First-principles data

formula, symmetry, case, theory, remark, formation enthalpy [eV per atom], experimental value
manganese nickel nitride (Mn3NiN), Pm-3m, -, DFT (PBE), doubtful, -0.16, -
ordered Hf0.25Zr0.75S2, P-4m2, -, r2SCAN+rVV10, -, -1.64, -
Hf2LaNaO6, P4/mmm, -, DFT (PBEsol), -, -3.36, -
ordered NbSe1.5S0.5, -, two-dimensional crystal, DFT (PBE), -, -0.91, -
InCuBr4, P2/m, -, PET-OMAD-S+D3(BJ) (machine-learned potential), -, -0.80, -
orthorhombic bismuth metasilicate, Cmc21, -, DFT (PBE), -, -1.85, -
NiPtGeSi, Pmn21, -, rev-vdW-DF2, doubtful: it includes the strain energy of another functional's geometry, -0.47, -
AlInCu2O4, P-3m1, -, SevenNet-l3i5 (machine-learned potential), -, -1.52, -
Al3In3PAs5, P3m1, -, PET-OMat-S (machine-learned potential), -, -0.34, -
ordered Ga0.2Al0.8As, R3m, -, DFT-LDA, doubtful: it includes the strain energy of another functional's geometry, -0.46, -
ordered Ge0.5Sn0.5O2, P321, -, r2SCAN meta-GGA, -, -1.55, -
CuSnO2, P4/nmm, -, PBEsol+D3(BJ), doubtful: it includes the strain energy of another functional's geometry, -0.86, -
Ta4VC5, R-3m, -, PET-OMAD-S (machine-learned potential), -, -0.64, -
Rb2TeCl3Br3, R3m, -, DFT-LDA, doubtful: it includes the strain energy of another functional's geometry, -1.39, -
NiFe4, I4/mmm, -, PET-OMat-S (machine-learned potential), -, 0.04, -
GaCr3, Pm-3n, -, DFT (PBE), doubtful: it includes the strain energy of another functional's geometry, -0.01, "formation enthalpy -47.1 kJ/mol, or -0.122 eV per atom (give or take 0.019, by high-temperature direct synthesis calorimetry)"
ordered ZnSe0.4Te0.6, I-4m2, -, DFT-LDA, -, -0.35, -
SnCoRu2, P42/mmc, -, SevenNet-l3i5 (machine-learned potential), -, 0.14, -
Pd2CuBi, P-6m2, -, PET-MAD-S 1.6 (machine-learned potential), -, 0.00, -
Cd2SrSi2, P-3m1, -, MACE-MPA-0 (machine-learned potential), -, -0.03, -
AlCo2, P-3m1, -, DFT-LDA, doubtful: it includes the strain energy of another functional's geometry, -0.34, -
VTaO5, I4mm, -, DFT (PBE), doubtful: it includes the strain energy of another functional's geometry, -2.41, -
TaVN2, Imm2, -, DFT (PBEsol), -, -1.36, -
ordered GeS0.5Se1.5, C2, -, DFT (PBE), -, -0.27, -
MnCrP2, P-3m1, -, PET-OMat-S (machine-learned potential), -, -0.50, -
YLaMgO4, I4mm, -, SevenNet-0 (machine-learned potential), -, -3.14, -
RuVSi, F-43m, -, r2SCAN meta-GGA, -, -0.31, -
ordered ZnSe0.75Te0.25, P3m1, -, WC, doubtful: it includes the strain energy of another functional's geometry, -0.50, -
Sb2PCl, P3m1, -, DFT-LDA, -, -0.14, -
InGaTe2, P3m1, -, DFT-LDA, doubtful: it includes the strain energy of another functional's geometry, -0.28, -
NbLuSe6, Pm, -, DFT (PBEsol), doubtful: it includes the strain energy of another functional's geometry, -0.89, -
Ga2TlLa3Pd3, P-6, -, r2SCAN meta-GGA, doubtful: it includes the strain energy of another functional's geometry, -0.67, -